LDA predicts that CdHgZr2S6 (space group R32) (+1.6% biaxial strain in the (0001) plane, other dimensions held) (remark: doubtful) has a hole effective mass (harmonic mean over directions) of 0.411 m_e.
PBE predicts that Pt2NiCuAl4 (space group Amm2) has a cell volume per atom of 14 Å3/atom.
vdW-DF2 predicts that rhombohedral Sb2Se3 (space group R-3m) (remark: without LO-TO splitting) has an ω_max(Γ) of 183 cm⁻¹. As measured, Sb2Se3 (orthorhombic Pbnm, Pnma) has a highest zone-centre phonon of 213.3 cm⁻¹ (single crystal, Raman spectroscopy).
PBE gives ordered Mg0.5Zn0.5O (space group Pmn2_1) a ΔEf of -2.1 eV atom⁻¹.
SCAN predicts that Ta4AsBr (space group P4mm) has a theoretical Eg of 0.0 eV.
GW (G0W0@PBE) predicts that cubic perovskite YAlO3 (space group Pm-3m) (at 10 GPa) has a theoretical Eg of 4.7 eV.
rigid-ion Morse (force field) predicts that ordered Zr0.5Ti0.5O2 (space group Cmmm) ((001) biaxial strain, ε = -2%) has a cell volume per atom of 11 Å3/atom.
PBE gives NaCl-type CsCl a cell volume per atom of 44 Å3/atom. Experiment gives it a volume of 43.24 Å³/atom (diffraction).
PBE gives K2CuAs (space group Cmcm) (-2.25% biaxial strain in the (001) plane) a cell volume per atom of 28 Å3/atom.
MACE-MPA-0 (machine-learned potential) gives Zr2Ta3C5 (space group R-3m) a cell volume per atom of 12 Å3/atom.
LAK gives PbCaTi2O6 (space group P4/mmm) a conduction-band effective mass of 0.70 m_e.
PBEsol predicts that MnP-type PdGe ((010) biaxial strain, ε = +2%) has a cell volume per atom of 16 Å3/atom. When unstrained PdGe (Pnma) is measured, the volume is 15.75 Å³/atom (diffraction).
PBE predicts that ordered W0.5Mo0.5Al5 (space group P312) ((0001) biaxial strain, ε = -2%) has a D(E) averaged from about 0.4 eV below to about 0.4 eV above EF of 0.189 states/eV per atom.
r²SCAN predicts that TiRuO3 (space group R3c) (-2% biaxial strain in the (0001) plane) has a cell volume per atom of 10 Å3/atom.
PBE predicts that MgMnTe2 (space group Pmn2_1) (remark: not the ground state) has a net spin moment of 1.2 μB per atom.
rev-vdW-DF2 gives 2H-WTe2 (remark: without LO-TO splitting) an ω_max(Γ) of 239 cm⁻¹.
PBE predicts that RbLi6BiO6 (space group R-3m) (in the unit cell of KLi6BiO6) has a lowest zone-center optical phonon frequency (negative if imaginary) of 84.53 cm⁻¹, an average electronic part of the relative permittivity of 3.882 and a zero-frequency electronic refractive index (directional average) of 1.970.
PBE gives WMoN2 (space group P-3m1) (-0.5% biaxial strain in the (0001) plane) a cell volume per atom of 10 Å3/atom.
revPBE gives TiWN (space group P3m1) (+3% uniaxial strain along [0001]) a D(E) averaged from about 0.2 eV below to about 0.2 eV above EF of 0.479 states/eV per atom and an average vF of 4.978 10⁵ m/s.
rev-vdW-DF2 gives Ti5NbN6 (space group P-3m1) (uniaxial strain ∥ [1-100]: +2.25%) a theoretical Eg of 0.0 eV.
SevenNet-0 (machine-learned potential) predicts that ordered Mg0.2Zn0.8S (space group R3m) has a ΔEf of -0.9 eV atom⁻¹.
PBE+D3(BJ) gives MoReS4 (space group Cm) (uniaxial strain ∥ [010]: +1.2%) a theoretical Eg of 0.0 eV.
PBE gives Zr2Rh2BiSb (space group R3m) an a of 4.510 Å, a unit-cell parameter c of 22.16 Å, a ρ of 9.177 g/cm³, an average nearest-neighbor distance of 2.730 Å, a shortest center-to-vertex distance in the Bi coordination polyhedron of 2.784 Å and a longest Bi–neighbour distance in the first coordination sphere of 2.806 Å.
optB88-vdW predicts that HfMoS3Te (space group P3m1) ((0001) biaxial strain, ε = +2%) has a D(E) averaged from about 0.2 eV below to about 0.2 eV above EF of 0.255 states/eV per atom.